Simulation summary

Q: What does PET-OMat-S (machine-learned potential) give for tetragonal zirconia?
A: The volume per atom is 12 Å^3/atom.
Measurements on it find a volume of 11.13 Å³/atom (diffraction).

Q: What does r2SCAN give for LaScB2S6 (space group R-3)?
A: The volume per atom is 22 Å^3/atom.

Task: estimate the EAM (force field) result for Au3Al (space group Pm-3m).
Answer: volume per atom 17 Å^3/atom

Task: estimate the EAM (force field) result for dhcp palladium (input structure in space group P63/mmc).
Answer: volume per atom 15 Å^3/atom
In the lab, Pd (Fm-3m) shows a volume of 14.71 Å³/atom (diffraction).

Task: estimate the PBEsol result for tetragonal TaTiNb2Cu4 intermetallic (space group #99) (at p = 16 GPa).
Answer: volume per atom 13 Å^3/atom

Q: What does revPBE give for CsCl-type CuSc?
A: The volume per atom is 18 Å^3/atom.
Experiment gives CuSc (Pm-3m) a volume of 17.26 Å³/atom (diffraction).

Task: estimate the PBE result for PtNi3Si4 (space group Pmc21) (-1.5% biaxial strain in the (001) plane).
Answer: volume per atom 13 Å^3/atom

Task: estimate the GFN1-xTB (tight binding) result for SnSi7 (space group P3m1) (+3.6% uniaxial strain along [0001]).
Answer: volume per atom 23 Å^3/atom

Q: What does PBEsol+D3(BJ) give for HgZn3S2Se2 (space group Pmm2)?
A: The volume per atom is 22 Å^3/atom.

Q: What does PET-MAD-S 1.6 (machine-learned potential) give for cubic AuGe2 (gold germanide) (space group #225)?
A: The volume per atom is 20 Å^3/atom.

Q: What does rigid-ion Morse (force field) give for rhombohedral NiCoO2 (nickel cobalt oxide) (space group #166) (ε_biax = +2.25% in the (0001) plane)?
A: The volume per atom is 14 Å^3/atom.

Task: estimate the r2SCAN result for SnGe4SeTe4 (space group Cm) (-2% biaxial strain in the (010) plane).
Answer: volume per atom 27 Å^3/atom

Q: What does PBEsol give for monoclinic Ge2Sb2S5 (space group #8) (ε_biax = -2% in the (001) plane)?
A: The volume per atom is 22 Å^3/atom.

Q: What does PET-OMat-S (machine-learned potential) give for orthorhombic RuTiS4 (ruthenium titanium sulfide) (space group #65) (at p = 2.5 GPa)?
A: The volume per atom is 18 Å^3/atom.

Task: estimate the PBE result for orthorhombic Fe2OF3 (space group #31) (remark: not the ground state; doubtful: the cells may be in different spin or electronic states, so their differences needn't come from the stated change).
Answer: volume per atom 12 Å^3/atom

Task: estimate the PBE result for rhombohedral Al5As2Sb3 (space group #160).
Answer: volume per atom 28 Å^3/atom

Q: What does GFN1-xTB (tight binding) give for monoclinic ScGa3O6 (scandium gallium oxide) (space group #8) (ε_biax = +3% in the (001) plane)?
A: The volume per atom is 11 Å^3/atom.

Q: What does PBE give for tetragonal La2Pd3IrGa4 intermetallic (space group #99)?
A: The volume per atom is 20 Å^3/atom.

Q: What does PBEsol give for monoclinic NbSiC2 (space group #6)?
A: The volume per atom is 12 Å^3/atom.

Task: estimate the PBE result for trigonal Na3TaNb2O9 (sodium tantalum niobium oxide) (space group #164).
Answer: volume per atom 13 Å^3/atom

Task: estimate the PBEsol result for tetragonal Pb2HfZrO6 (lead hafnium zirconium oxide) (space group #99) (ε_biax = -1.6% in the (110) plane).
Answer: volume per atom 14 Å^3/atom

Task: estimate the PET-MAD-S 1.6 (machine-learned potential) result for tetragonal ZrHf2CN2 (space group #139) (ε_biax = -0.8% in the (001) plane).
Answer: volume per atom 12 Å^3/atom

Q: What does PET-OMAD-S (machine-learned potential) give for orthorhombic AgCuAu2Sn2 intermetallic (space group #71)?
A: The volume per atom is 19 Å^3/atom.

Q: What does PET-MAD-S 1.6+D3(BJ) (machine-learned potential) give for cubic LiHgP (lithium mercury phosphide) (space group #216) (ε_biax = +2% in the (111) plane)?
A: The volume per atom is 19 Å^3/atom.

Q: What does r2SCAN+D3(BJ) give for α-silver(II) fluoride (space group #61) (under uniaxial strain of -3% in the [100] direction)?
A: The volume per atom is 14 Å^3/atom.
In the lab, unstrained AgF2 (Pbca) shows a volume of 13.59 Å³/atom (diffraction).

Task: estimate the PET-OMAD-S (machine-learned potential) result for monoclinic Ge3SiO8 (space group #12) (under uniaxial strain of -1.6% in the [100] direction).
Answer: volume per atom 9 Å^3/atom

Task: estimate the PBEsol result for CuPt-ordered GaInSb2 (under uniaxial strain of -1% in the [11-20] direction).
Answer: volume per atom 31 Å^3/atom

Q: What does PBEsol give for orthorhombic PdNiSn2 intermetallic (space group #26) (under uniaxial strain of +3% in the [010] direction)?
A: The volume per atom is 18 Å^3/atom.

Q: What does PET-OMat-S (machine-learned potential) give for spinel GeFe2O4 (ε_biax = +0.75% in the (111) plane)?
A: The volume per atom is 11 Å^3/atom.
Experimentally, unstrained GeFe2O4 (Fd-3m) has a volume of 10.63 Å³/atom (diffraction).

Q: What does MACE-MPA-0 (machine-learned potential) give for tetragonal Pb2TiNbO6 (lead titanium niobium oxide) (space group #123) (ε_biax = -0.75% in the (001) plane)?
A: The volume per atom is 13 Å^3/atom.

Task: estimate the GFN1-xTB (tight binding) result for monoclinic Ga3AlO6 (gallium aluminum oxide) (space group #8).
Answer: volume per atom 11 Å^3/atom

Q: What does PET-OMat-S (machine-learned potential) give for rhombohedral Y3Sc3InN7 (yttrium scandium indium nitride) (space group #160)?
A: The volume per atom is 13 Å^3/atom.